{"formula": "NiPd2O4", "sg": "Cmmm", "xc": "r²SCAN", "enthalpy of formation [eV per atom]": -0.5}
{"formula": "Cd3SeTe2", "sg": "Cmc2_1, #36", "xc": "TM", "enthalpy of formation [eV per atom]": -0.4}
{"formula": "Cu2S4SiSr", "sg": "I-42m, #121", "xc": "optB88-vdW", "hole eff. mass (directional harmonic avg.) [m_e]": 0.746}
{"formula": "In4NP3", "sg": "R3m, #160", "case": "(0001) plane strained biaxially by +3%", "xc": "r²SCAN", "strain energy per atom [meV atom⁻¹]": 18.23, "average in-plane stress (tensile positive) [GPa]": 4.058}
{"formula": "lithium hydride", "sg": "R3m, #160", "case": "(0001) plane strained biaxially by -3%", "xc": "r²SCAN", "min. optical phonon freq. at Γ (imag. as negative) [cm^-1]": 231.3, "average high-frequency dielectric constant": 3.804, "orientationally averaged refractive index in the long-wavelength limit": 1.950, "optical birefringence (extraordinary minus ordinary)": 0.030, "experimental value": "unstrained LiH (Fm-3m): electronic permittivity = 3.6 (table mostly at 300 K), refractive index = 1.9 (prism indices at 436-589 nm extrapolated to infinite wavelength)"}
{"formula": "2-manganese tetraphosphide", "sg": "P-1, #2", "case": "(010) plane strained biaxially by +1%", "xc": "GGA-PBEsol", "calculated direct band gap [eV]": 0.647, "experimental value": "unstrained MnP4 (monoclinic 8-layer (8L), C2/c): band gap = 0.28 eV (single crystal, thermal gap, twice the resistivity activation energy, resistivity vs temperature)"}
{"formula": "AlCu3S4", "sg": "I-42m, #121", "xc": "GGA-PBEsol", "enthalpy of formation [eV per atom]": -0.5}
{"formula": "CrFeV4", "sg": "P4/mmm, #123", "xc": "HSEsol", "incompressibility [GPa]": 258}
{"formula": "Cu2HgSe2SnTe2", "sg": "Fmm2, #42", "case": "+1% uniaxial deformation along [010]", "xc": "r²SCAN", "lattice parameter a [Å]": 8.665, "unit cell dimension b [Å]": 8.601, "unit-cell parameter c [Å]": 11.82, "volumetric mass density [g/cm³]": 6.479, "nearest-neighbor distance averaged over all atoms [Å]": 2.536, "shortest center-to-vertex distance in the Cu coordination polyhedron [Å]": 2.450}
{"formula": "Ba2SSe", "sg": "R-3m, #166", "xc": "PET-OMAD-S (machine-learned potential)", "elastic stiffness c44 [GPa]": 31.32, "VRH Poisson's ratio": 0.271, "polycrystalline longitudinal sound velocity [km s⁻¹]": 3.834, "aggregate shear-wave velocity VS [km s⁻¹]": 2.149, "Debye temperature (elastic) [K]": 220.7}
{"formula": "BiNaO6Sc2", "sg": "R3, #146", "xc": "GGA-PBEsol", "remark": "doubtful", "hole eff. mass (directional harmonic avg.) [m_e]": 4.609}
{"formula": "HfS2Te2V", "sg": "P-6m2, #187", "xc": "r²SCAN+rVV10+SOC", "average DOS within approximately ±0.2 eV of the Fermi level [states/eV per atom]": 0.342, "largest local magnetic moment (spin contribution) [μ_B]": 1.270, "highest atom-resolved orbital moment mL in absolute value [μ_B]": 0.004}